Calculated properties

formula & space group & system & method & remark & mean atomic volume [Å³/atom] & experimental value \\
\hline
MoHfN2 & P-6m2, #187 & pressure: 4 GPa & r²SCAN & - & 10.9 & - \\
Rh4MnZr5 & P4/mmm, #123 & - & r²SCAN & - & 17.3 & - \\
Sn4Ge2S3Te3 & P3m1, #156 & - & GGA-PBEsol & - & 25.4 & - \\
SrB2O4 (strontium metaborate) & Cccm, #66 & - & r²SCAN & - & 10.8 & SrB2O4 (Pbcn): volume = 12.26 Å³/atom (293 K, diffraction) \\
Zr2NbMn2 & Immm & - & GGA-PBEsol & - & 16.7 & - \\
C10H6N4O4 & Fmmm & at 0.5 GPa & rVV10 & - & 9.3 & C10H6N4O4 (Fmmm) at ambient pressure: volume = 9.86 Å³/atom (293 K, diffraction) \\
Ba2HfZrF12 & C222 & +1.5% biaxial strain in the (100) plane & CHGNet 0.3.0 (machine-learned potential) & - & 15.9 & - \\
Al3CuNiPdY3 & P-6, #174 & - & GGA-PBEsol & - & 18.5 & - \\
Ta2Nb2Cr6CoNi & P2/m & - & r2SCAN+rVV10 & - & 13.3 & - \\
Ti10ON & P-1, #2 & uniaxial strain ε = -1% along [001] & GGA-PBEsol & - & 14.5 & - \\
Ta4Pt5Pd & P4/mmm & - & HSE06 & - & 15.9 & - \\
AuRuTi4 & P4/mmm, #123 & uniaxial strain ε = +3.6% along [001] & GGA-PBEsol & - & 15.8 & - \\
Al3Ti2W & Amm2, #38 & - & r²SCAN & - & 15.6 & - \\
Ni5GeAs & P4/mmm, #123 & - & PET-OMat-S (machine-learned potential) & - & 12.2 & - \\
AlIrF6 & R-3, #148 & - & GGA-PBEsol & - & 11.5 & - \\
C2H9N5S7 & P-1, #2 & - & rVV10 & - & 13.3 & - \\
Cs2UO4 (cesium uranate) & I4/mmm, #139 & +1.5% isotropic strain within the (001) plane & GGA-PBEsol & - & 20.6 & - \\
Sn6SiC & P3m1, #156 & - & r²SCAN & - & 28.3 & - \\
Ti3IrNi3Si5 & R3m & - & r²SCAN & - & 14.7 & - \\
NbKSe3 & Pm-3m, #221 & - & GGA-PBEsol & - & 25.8 & - \\
Hg2Pb2MgTe5 & Imm2, #44 & - & GGA-PBEsol & - & 38.8 & - \\
SnPbCu2La2 & P-6m2, #187 & +0.8% isotropic strain within the (0001) plane & PET-OMAD-S (machine-learned potential) & doubtful: it relaxed to a cell whose proportions differ from the given one's by over 8% & 24.3 & - \\
ZnMoO4 (zinc molybdate) & P2/c, #13 & - & HSE06 & - & 11.0 & ZnMoO4 (P-1): volume = 14.27 Å³/atom (diffraction) \\
TaTi3C3 & Cmcm, #63 & +0.8% isotropic strain within the (010) plane & GFN1-xTB (tight binding) & - & 10.6 & - \\